Computed values

Q: What does GGA-PBEsol give for niobium pentoxide in Pbam, No. 55 (-0.5% [010] uniaxial strain)?
A: The volume is 17.3 Å³/atom.
Experiment gives unstrained Nb2O5 (C2/c) a volume of 11.91 Å³/atom (diffraction).

Task: estimate the GGA-PBE result for CrHI in P63/mmc.
Answer: formation energy 0.04 eV/atom

Task: estimate the GGA-PBE result for InNbO3 in R32, No. 155 (in the InVO3 lattice).
Answer: density of states within about 0.2 eV of the Fermi level 0.340 states/eV per atom

Q: What does r2SCAN+D3(BJ) give for selenium in P2_1/c, No. 14?
A: The shortest distance from Se to another atom is 2.335 Å.

Q: What does GGA-PBEsol give for Al2GaN3 in Cm?
A: The hole mass (harmonic mean over directions) is 0.624 m_e.

Q: What does r2SCAN+rVV10 give for YIn2AlN4 in P2/m, No. 10?
A: The bulk modulus is 177 GPa.

Q: What does GGA-PBEsol give for SmLaSb2Te2 in P4mm?
A: The lattice constant a is 4.341 Å, the lattice constant c is 9.301 Å, the density is 7.467 g/cm³ and the mean distance to the nearest neighbour is 3.140 Å.

Q: What does LDA give for In7P6As in R3m, No. 160?
A: The volume is 25.2 Å³/atom.

Q: What does GGA-PBEsol give for MoCd3 in Pm-3m, No. 221?
A: The bulk modulus is 125 GPa.

Q: What does vdW-DF give for SnGeS2 in Pmn21?
A: The mean electron effective mass is 0.49 m_e.

Task: estimate the PBE+D3(BJ) result for Hf2SSeTe2 in P3m1 (P3m1 order with 10% unlike pairs).
Answer: volume 25.7 Å³/atom

Q: What does GGA-PBE give for a two-dimensional (2D) nanosheet of Mg2SnBr6 (strained +3% along both in-plane axes)?
A: The ionization energy is 6.61 eV.

Task: estimate the PET-MAD-S 1.6+D3(BJ) (machine-learned potential) result for IrNbS in Pmn2_1, No. 31.
Answer: lowest optical phonon at the zone centre (negative if imaginary) 103.8 cm⁻¹

Q: What does GGA-PBEsol give for In4Al2P3Sb3 in Cm, No. 8 ((001) biaxial strain, ε∥ = +3%, ε⊥ = 0)?
A: The energy relative to the unstrained cell is 19.51 meV/atom and the mean in-plane stress, positive in tension is 3.520 GPa.

Task: estimate the GGA-PBE result for WVO4 in P2_1/c, No. 14 (ε_biax = +0.8% in the (010) plane).
Answer: net magnetic moment 0.40 μB/atom

Q: What does GGA-PBEsol give for GdPd3 in Pm-3m, No. 221?
A: The calculated band gap is 0.00 eV.

Task: estimate the AM05 result for rock-salt lanthanum nitride.
Answer: volume 18.1 Å³/atom
As measured, LaN (Fm-3m) has a volume of 18.50 Å³/atom (diffraction).

Task: estimate the vdW-DF-cx result for Sc2Cl3Br3 in R3 (remark: without LO-TO splitting).
Answer: highest zone-center phonon frequency 334 cm-1

Q: What does rSCAN give for a two-dimensional (2D) nanosheet of AuGaSeTe?
A: The calculated band gap is 0.00 eV.

Task: estimate the GGA-PBE result for HfSi2O6 in C222, No. 21.
Answer: mean electron effective mass 0.59 m_e

Q: What does GGA-PBEsol give for CaCuF4 in I4/mcm, No. 140 (in the CaFeF4 lattice)?
A: The mean electron effective mass is 2.67 m_e.

Q: What does GGA-PBEsol give for La2VCrO6 in P4/mmm?
A: The net magnetic moment is 0.46 μB/atom.

Q: What does GGA-PBE give for GeZr3O8 in P-4m2, No. 115?
A: The density is 5.789 g/cm³, the mean distance to the nearest neighbour is 2.020 Å, the lattice constant a is 3.555 Å, the lattice constant c is 10.76 Å and the mean distance from the Ge site to its 4 nearest neighbours is 1.980 Å.

Task: estimate the GGA-PBEsol result for ZrAgTeSe in R3m, No. 160 (at a pressure of 2 GPa).
Answer: density of states within about 0.2 eV of the Fermi level 0.578 states/eV per atom and mean Fermi velocity 4.098 10⁵ m/s